DFT results

According to DFT (PBE), YGaAlN3 (space group P3m1) has an average electron effective mass of 0.22 m₀. According to GLLB-SC, Al4PAs3 (space group Cm) ((001) biaxial strain, ε = -2.25%) has a theoretical minimum direct band gap of 2.909 eV. According to DFT (PBEsol), antifluorite K2PtCl6 has an a of 9.711 Å, a mass density of 3.524 g/cm³ and a mean NN distance of 2.564 Å. Experimentally, it has a = 9.73 Å (K2PtCl6 type) and a density of 3.499 g/cm³ (cubic, 297 K). At the DFT (PBE) level, SnSi3O8 (space group Pmmm) shows a mass density of 4.978 g/cm³ and a mean NN distance of 1.816 Å. At the revPBE level, 2H delafossite CuInO2 shows a theoretical bandgap energy of 0.4 eV. According to DFT (PBE), rock salt YSb (space group Fm-3m) (in the YBi lattice) has a mean NN distance of 3.164 Å and a mean distance d_avg of the 6 nearest atoms from the Sb site of 3.164 Å. At the DFT (r2SCAN) level, NaBiO2 (space group C2/c) shows a V/N of 16 Å³/atom. Experiment gives it a volume of 15.60 Å³/atom (diffraction). At the DFT (LDA) level, ScInGaN3 (space group C2/m) shows a mass density of 6.925 g/cm³, a mean NN distance of 2.130 Å, an a of 13.50 Å, a unit-cell parameter b of 3.165 Å, a length of lattice vector c of 6.252 Å and a conventional unit cell angle β of 102.9 degrees. According to PET-OMat-S (machine-learned potential), TaTiC2 (space group P4/mmm) (uniaxial strain ∥ [100]: +2.4%) has a strain energy per atom of 8.120 meV atom⁻¹ and a uniaxial normal stress (compression negative) of 10.11 GPa. According to DFT (PBEsol), Ag3Cu3Sn2 (space group Pmm2) (-0.75% biaxial strain in the (001) plane) has a d_max from Cu to its first coordination shell of 3.075 Å and a lattice strain perpendicular to the (001) planes of 1.100 %. At the rSCAN level, TaNbS5 (space group P2/m) (remark: doubtful: it includes the strain energy of another functional's geometry) shows a formation energy from the elements of -0.7 eV per atom. According to DFT (PBEsol), Mg2In3As3 (space group P4mm) (remark: doubtful) has a DOS within ~0.2 eV of EF of 0.368 states/eV per atom. According to revPBE, TaNb2TiN4 (space group R3m) has a theoretical bandgap energy of 0.0 eV. According to DFT (r2SCAN), rutile NbO2 (space group P42/mnm) (remark: without LO-TO splitting) has a highest phonon wavenumber at q = 0 (without LO–TO splitting) of 649 cm⁻¹. At the revPBE level, Ni4AgCuSn2 (space group R-3m) shows a V/N of 15 Å³/atom. At the DFT (r2SCAN) level, Hf3Si3N8 (space group P-6) (remark: doubtful) shows a reciprocal of the direction-averaged inverse hole effective mass of 3.367 m₀.